Task: estimate the DFT (r2SCAN) result for TiSiO4 [Pnc2].
Answer: hole conductivity effective mass (directional harmonic mean) 1.454 mₑ

Task: estimate the PBEsol+D3(BJ) result for bcc sulfur hexafluoride (P = 8 GPa).
Answer: minimum optical phonon frequency ω_min at the Γ point (imaginary modes negative) -93.50 cm-1

Q: What does hybrid DFT (HSE06) give for barium platinate [Cmcm] (constrained to the SrPtO3 lattice)?
A: The calculated minimum direct band gap is 2.455 eV.

Task: estimate the DFT (r2SCAN) result for LiCuHfBr6 [R3].
Answer: εs 7.5

Q: What does DFT-PBEsol give for LiYTe2 [I41/amd]?
A: The calculated minimum direct band gap is 0.749 eV.

Task: estimate the DFT-PBEsol result for K3NaCl4 [Cmmm].
Answer: hole conductivity effective mass (directional harmonic mean) 1.499 mₑ, Hill shear modulus 10.67 GPa, E_Hill 27.14 GPa, Voigt-Reuss-Hill Poisson ratio ν_VRH 0.271 and longitudinal sound velocity vl (polycrystalline) 4.057 km s⁻¹

Task: estimate the PBEsol+D3(BJ) result for KBC [P-6m2].
Answer: C44 52.59 GPa, Voigt-Reuss-Hill Poisson ratio ν_VRH 0.184, longitudinal sound velocity vl (polycrystalline) 9.393 km s⁻¹, shear sound speed (polycrystalline) 5.844 km s⁻¹ and Debye temperature from elastic constants 860.6 K

Task: estimate the DFT-PBEsol result for FrBrCl [C2/m] (at 3 GPa) (remark: without LO-TO splitting).
Answer: highest-frequency Γ mode without LO–TO splitting 263 cm-1

Q: What does DFT-PBEsol give for Pd2Si [R-3m]?
A: The calculated Eg is 0.00 eV.
In experiments on Pd2Si (P-62m), the band gap is 0 eV (a metal, no gap).

Task: estimate the SevenNet-l3i5 (machine-learned potential) result for BaCdPt2Ga [I-4m2].
Answer: bulk elastic modulus 74 GPa

Q: What does DFT (r2SCAN) give for mercuric fluoride [Pnma]?
A: The calculated Eg is 1.35 eV.

Q: What does MACE-MPA-0 (machine-learned potential) give for Cu2NiSn [P4/mmm]?
A: The formation energy is -0.05 eV atom⁻¹.
Experiment gives Cu2NiSn (alloy, Fm-3m) a formation enthalpy of -0.1461 eV/atom (298 K, tin solution drop calorimetry).

Q: What does DFT-PBEsol give for B7N6Sb [R3m]?
A: The mean atomic volume is 7.5 Å^3/atom.

Q: What does PBEsol+U give for CdY4Se7 [Cm]?
A: The electron effective mass is 0.63 mₑ.

Q: What does DFT-PBEsol give for In2ZrTi [P4mm]?
A: The formation energy is -0.08 eV atom⁻¹.

Task: estimate the DFT (r2SCAN) result for Ge5STe4 [C2/m].
Answer: mean atomic volume 25.2 Å^3/atom

Task: estimate the DFT (r2SCAN) result for BaSrSn2N4 [I-4].
Answer: lattice parameter a 6.024 Å, c-axis length 7.852 Å, mass density 6.041 g/cm3, mean nearest-neighbour distance 2.224 Å, smallest first-neighbour distance of barium 2.720 Å and distance from barium to the furthest atom in its first coordination sphere 2.720 Å

Task: estimate the DFT-PBEsol result for PtNi3O6 [R3].
Answer: net magnetic moment μ 0.00 Bohr magnetons per atom

Task: estimate the DFT-PBEsol result for RbLiCdO2 [P3m1].
Answer: electron effective mass 0.27 mₑ

Q: What does DFT (LDA) give for MgTiPd2 [Fm-3m] (constrained to the MgHfPd2 lattice)?
A: The near-Fermi-level density of states (DOS, window half-width ≈ 0.2 eV) is 0.938 states/eV per atom and the mean magnitude of the group velocity on the Fermi surface is 3.563 10⁵ m/s.

Task: estimate the hybrid DFT (HSE06) result for MgYIr2Ga2 [P-3m1] (remark: without LO-TO splitting).
Answer: highest-frequency Γ mode without LO–TO splitting 313 cm-1

Q: What does DFT (r2SCAN) give for Mg2BeHgZn2Te6 [C2]?
A: The mean atomic volume is 30.2 Å^3/atom.

Task: estimate the DFT (LDA) result for Hg3ZnTe4 [I-42m].
Answer: mean atomic volume 32.1 Å^3/atom

Q: What does vdW-DF3-opt2 give for SrZn2In [F-43m] (remark: doubtful)?
A: The mean magnitude of the group velocity on the Fermi surface is 9.923 10⁵ m/s.

Q: What does DFT (r2SCAN) give for LiNbO3-type ZnTiO3 [R3c]?
A: The lattice parameter a is 5.083 Å, the c-axis length is 13.75 Å, the mass density is 5.222 g/cm3 and the mean nearest-neighbour distance is 1.889 Å.
As measured, ZnTiO3 (R3c) has a = 5.095, c = 13.718 Å (powder X-ray diffraction). As measured, ZnTiO3 (R-3) has a density of 5.12 g/cm³ (298 K).

Q: What does EAM (force field) give for PtAl4 [R-3m] (remark: doubtful: it relaxed to a cell whose proportions differ from the given one's by over 8%; without LO-TO splitting)?
A: The highest-frequency Γ mode without LO–TO splitting is 303 cm-1.

Q: What does DFT (r2SCAN) give for AuSbSe2 [R-3m] (constrained to the InSbSe2 lattice)?
A: The calculated Eg is 0.00 eV.

Q: What does DFT-PBEsol give for AgBTe2 [C2/m]?
A: The Debye temperature from elastic constants is 197.4 K.

Task: estimate the DFT (LDA) result for CaS2 [C2/c].
Answer: formation energy -1.55 eV atom⁻¹

Task: estimate the B3PW91 result for Ba2SrPbSe4 [P2/m] ((001) in-plane biaxial strain of +0.75%).
Answer: calculated Eg 3.30 eV

Task: estimate the DFT (r2SCAN) result for HgBe3S3Se [R3m].
Answer: formation energy -0.83 eV atom⁻¹

Task: estimate the hybrid DFT (HSE06) result for Zr2InAl [P4/mmm].
Answer: minimum optical phonon frequency ω_min at the Γ point (imaginary modes negative) 100.8 cm-1